First-principles data

Formula, Symmetry, Case, Method, Remark, Result, experimental value
PdNiGe2, Pmn21, -, DFT-PBEsol, -, electronic DOS in a window of about ±0.2 eV centered on the Fermi energy 0.274 states/eV per atom, -
Ag2I3, #167, at 1.5 GPa, DFT (LDA), doubtful: it relaxed to a cell whose proportions differ from the given one's by over 8%, electronic DOS in a window of about ±0.2 eV centered on the Fermi energy 0.898 states/eV per atom, -
θ-TaN, P-6m2, +2.4% uniaxial strain along [0001], DFT-PBEsol, -, electronic DOS in a window of about ±0.2 eV centered on the Fermi energy 0.031 states/eV per atom; strain energy 14.86 meV/atom; stress along the uniaxial loading direction (positive for tension) 18.39 GPa, -
rock-salt yttrium monotelluride, #225, -, PBEsol+SOC, -, electronic DOS in a window of about ±0.2 eV centered on the Fermi energy 0.583 states/eV per atom; Fermi velocity averaged over the Fermi surface 7.720 10⁵ m/s, -
RuPtCo2Si4, #6, -, DFT (LDA), -, electronic DOS in a window of about ±0.2 eV centered on the Fermi energy 0.401 states/eV per atom, -
TiMoN2, R-3m, at 12 GPa, DFT-PBE, -, electronic DOS in a window of about ±0.2 eV centered on the Fermi energy 0.529 states/eV per atom; Fermi velocity averaged over the Fermi surface 5.527 10⁵ m/s, -
FeCo, #65, -, DFT (LDA), -, electronic DOS in a window of about ±0.2 eV centered on the Fermi energy 0.963 states/eV per atom; Fermi velocity averaged over the Fermi surface 3.417 10⁵ m/s; spin polarization near the Fermi level -64.30 %; largest on-site spin moment 2.543 Bohr magnetons, "Fe0.5Co0.5 (B2, Pm-3m): ordered moment 3 μB (for Fe, ordered alloy, approximate value, polarised neutron diffraction)"
α-chromium, -, -, LAK, -, electronic DOS in a window of about ±0.2 eV centered on the Fermi energy 0.568 states/eV per atom; Fermi velocity averaged over the Fermi surface 5.500 10⁵ m/s; modulus of rigidity (Hill average) 132.8 GPa; modulus of elasticity (Hill average) 340.6 GPa; elastic constant C11 511.0 GPa; elastic constant C12 136.9 GPa, "shear modulus 115.4 GPa, Young's modulus 280 GPa (293 K), C11 350 GPa (single crystal, 300 K), C12 67.8 GPa (single crystal, 293 K)"
La2FeCoSi2, P-4m2, "-1.5% biaxial strain in the (100) plane, other dimensions held", DFT-r2SCAN, -, electronic DOS in a window of about ±0.2 eV centered on the Fermi energy 0.484 states/eV per atom, -
Cu3Au-type Pt3Zn, -, -, DFT-PBEsol, -, electronic DOS in a window of about ±0.2 eV centered on the Fermi energy 0.850 states/eV per atom; Fermi velocity averaged over the Fermi surface 4.479 10⁵ m/s; intraband plasma frequency ω_p (isotropic average) 6.466 eV; mean ρ_0 × λ over crystal directions 6.727 10⁻¹⁶ Ω m², -
Bi2O3, Pn-3m, -, TPSS, doubtful, electronic DOS in a window of about ±0.2 eV centered on the Fermi energy 0.359 states/eV per atom, -
MoN, F-43m, -, DFT-PBEsol, -, electronic DOS in a window of about ±0.2 eV centered on the Fermi energy 0.990 states/eV per atom; Fermi velocity averaged over the Fermi surface 4.063 10⁵ m/s, -